HLE16 predicts that a neutral As vacancy (site 1 of 2) in AsTe2 [P21] (36-atom cell) has a calculated max. energy gap near E_F of 0.267 eV and a calculated E_LUMO − E_HOMO of 0.000 eV.
HSE06 gives breathing pyrochlore CuInCr4S8 a calculated max. energy gap near E_F of 1.085 eV, a calculated E_LUMO − E_HOMO of 1.085 eV and a largest single-site spin moment (m_max) of 2.986 Bohr magnetons. When it is measured, the ordered moment is 2.54 μB (A-site ordered spinel (breathing pyrochlore), for Cr, 2 K, powder neutron diffraction).
r²SCAN+D3(BJ)-ATM predicts that a neutral arsenic monovacancy (site 3 of 3) in ordered In0.75Ga0.25P0.5As0.5 [P-4m2] (supercell of 32 atoms) has a calculated max. energy gap near E_F of 0.317 eV and a calculated E_LUMO − E_HOMO of 0.000 eV.
DD-r²SCANH predicts that Sb substituting for Si (site 5 of 5) in CaSi2O5 [P-1] (1 in 8) (remark: doubtful) has a calculated max. energy gap near E_F of 3.711 eV.
HSE06 gives 2H-Ge a calculated max. energy gap near E_F of 0.403 eV and a calculated E_LUMO − E_HOMO of 0.403 eV.
HSE06 predicts that Cs3H2Br [P-3m1] has a calculated max. energy gap near E_F of 3.650 eV and a calculated E_LUMO − E_HOMO of 3.650 eV.
PBEsol0 predicts that tin incorporated on the germanium sublattice in CaGeO3 perovskite [Pnma] (site fraction 1/8) has a calculated max. energy gap near E_F of 4.931 eV and a calculated E_LUMO − E_HOMO of 4.931 eV.
WC predicts that a neutral tellurium monovacancy (site 2 of 5) in ordered ZnSe0.125Te0.875 [Cm] (supercell of 32 atoms) has a calculated max. energy gap near E_F of 0.980 eV and a calculated E_LUMO − E_HOMO of 0.980 eV.
PBEsol predicts that tin incorporated on the gallium sublattice (site 2 of 3) in Ag3Ga2AlSe6 [I-4] (site fraction 1/4) (remark: doubtful) has a calculated max. energy gap near E_F of 0.331 eV.
SOGGA predicts that selenium incorporated on the silicon sublattice (site 1 of 2) in alpha-Si3N4 (site fraction 1/12) has a calculated max. energy gap near E_F of 2.359 eV and a calculated E_LUMO − E_HOMO of 2.359 eV. In experiments on undoped Si3N4 (P31c), the optical gap is 5.6 eV (powder, diffuse reflectance edge).
HISS predicts that Se substituting for S (site 2 of 2) in a sheet of W3MoS4Te4 (1 in 12) has a calculated max. energy gap near E_F of 1.915 eV and a calculated E_LUMO − E_HOMO of 1.915 eV.
PBEsol predicts that a neutral sulfur monovacancy (site 2 of 3) in a sheet of ordered PtS0.75Se1.25 (supercell of 36 atoms) has a calculated max. energy gap near E_F of 0.635 eV and a calculated E_LUMO − E_HOMO of 0.635 eV.